formula	symmetry	case	theory	remark	result	experiment
orthorhombic Nb<sub>3</sub>MoSe<sub>8</sub>	Pmm2	(010) plane strained biaxially by -1.5%	r²SCAN	doubtful: it includes the strain energy of another functional's geometry	ΔE vs. the undeformed cell 13.84 meV atom⁻¹	-
orthorhombic ordered Hf<sub>0.5</sub>Ti<sub>0.5</sub>Si<sub>2</sub>	F222	external pressure of 5 GPa	PBE	-	unit-cell parameter a 4.886 Å; lattice constant b 8.351 Å; c-axis length 8.709 Å; volumetric mass density 6.330 g/cm^3; mean distance to the closest neighbouring atom 2.576 Å; shortest Ti–X distance (X in the first shell) 2.606 Å	-
BiMn2CoO6	Cmc21	-	r²SCAN	-	largest on-site spin moment 3.660 Bohr magnetons	-
M'-YTaO4	P2/c	-2.25% biaxial strain in the (001) plane	MACE-MPA-0 (machine-learned potential)	-	average volume per atom 12.4 A^3/atom	unstrained YTaO4 (P2/c): volume = 12.21 Å³/atom (diffraction)
cubic CsBiO<sub>3</sub>	Pm-3m	in the unit cell of RbBiO<sub>3</sub>	LDA	-	calculated band-gap energy 0.00 eV	-
MgCdSSe	P3m1	+2.4% biaxial strain in the (10-10) plane, other dimensions held	PBE	-	mean distance to the closest neighbouring atom 2.593 Å; shortest Cd–X distance (X in the first shell) 2.615 Å; maximum distance from Cd to its first-shell neighbors 2.676 Å	-
cubic GaP	F-43m	in the unit cell of GaAs	PBEsol	-	G<sub>Hill</sub> 45.90 GPa; E<sub>Hill</sub> 103.4 GPa; elastic stiffness c11 93.47 GPa; elastic stiffness c12 22.48 GPa; elastic stiffness c44 54.52 GPa	unstrained GaP (F-43m): shear modulus = 55.3 GPa (isotropic average of measured elastic constants), C44 = 70.33 GPa (single crystal, 300 K); unstrained GaP (cubic, F-43m): C11 = 140.5 GPa, C12 = 62.5 GPa (single crystal); unstrained GaP (zincblende, F-43m): Young's modulus = 142.9 GPa (isotropic polycrystal average)
Al2Ge2Se2S3	P3m1	-	PET-OMat-S (machine-learned potential)	doubtful: it includes the strain energy of another functional's geometry	formation enthalpy -0.56 eV atom⁻¹	-
cubic MgTe	Fm-3m	+2% uniaxial strain parallel to [111]	HSE06@PBE	-	calculated direct gap E<sub>g</sub>,dir 3.030 eV	unstrained MgTe (zincblende, F-43m): band gap = 3.4 eV (direct, low temperature)
orthorhombic TaNbO<sub>5</sub>	Pmc2<sub>1</sub>	(010) plane strained biaxially by +1.5%	SevenNet-0 (machine-learned potential)	-	average volume per atom 19.1 A^3/atom	-
olivine LiFePO<sub>4</sub>	-	-3% biaxial (001) strain at constant perpendicular cell length	PET-OMat-S (machine-learned potential)	not the ground state	ΔE vs. the undeformed cell 13.87 meV atom⁻¹; mean in-plane normal stress in the tension-positive convention -7.308 GPa	-
trigonal Sn<sub>2</sub>PtS<sub>5</sub>Se	P3m1	+1% strain along [0001], no Poisson relaxation	PBE+D3(BJ)	-	calculated direct gap E<sub>g</sub>,dir 1.278 eV	-
trigonal ordered In<sub>0.25</sub>Ga<sub>0.75</sub>Te	P3m1	-	GW (G0W0 from PBEsol)	doubtful: the step to a band edge, which was taken from another method's bands, may not hold here	calculated band-gap energy 0.65 eV	-
tetragonal CuZn<sub>4</sub>O<sub>5</sub>	I-4m2	-	PBEsol	-	average volume per atom 11.7 A^3/atom	-
YCl	P-3m1	-	LDA	-	D(E) averaged from about 0.2 eV below to about 0.2 eV above E<sub>F</sub> 1.374 states/eV per atom; ⟨v<sub>F</sub>⟩ 2.018 10⁵ m/s	-
monoclinic YSc<sub>6</sub>InN<sub>8</sub>	C2/m	external pressure of 9 GPa	PBE	-	unit-cell parameter a 10.13 Å; lattice constant b 4.536 Å; c-axis length 9.020 Å; volumetric mass density 5.242 g/cm^3; mean distance to the closest neighbouring atom 2.219 Å; shortest Sc–X distance (X in the first shell) 2.177 Å	-